DFT results

[rVV10] C6Cl4Te6Ru2 (C2/m), at 2 GPa: theoretical direct band gap = 1.008 eV
[TPSSh] Al2O6Zn3 (R3m, rhombohedral): theoretical direct band gap = 2.706 eV
[r²SCAN+rVV10] beta-SnSe (Cmcm), -1.5% biaxial strain in the (001) plane: theoretical direct band gap = 0.567 eV [experimental value: unstrained SnSe (orthorhombic (GeS-type, Pnma)): smallest direct gap = 1.07 eV (single crystal, 20 K, photoreflectance)]
[sX-LDA] Pb2Cd2SSe3 (Cm), at 4.5 GPa: theoretical direct band gap = 1.109 eV
[PBE0] Cu2HgS4Ti (I-42m, tetragonal), ε_[100] = +1.5%, uniaxial: theoretical direct band gap = 2.161 eV
[DFT (LDA)] C18H12 (C2/c, monoclinic), P = 0.5 GPa: theoretical direct band gap = 2.433 eV [experimental value: C18H12 (C2/c) at ambient pressure: optical gap = 3.3 eV (20 K, transmission EELS)]
[hybrid DFT (HSE06)] Cu2MoSe4 (I-42m, tetragonal): theoretical direct band gap = 1.811 eV, optical transition energy (median) = 4.186 eV
[HSE06+D3(BJ)] nitrosyl bromide (NOBr) (Pnma, orthorhombic): theoretical direct band gap = 2.366 eV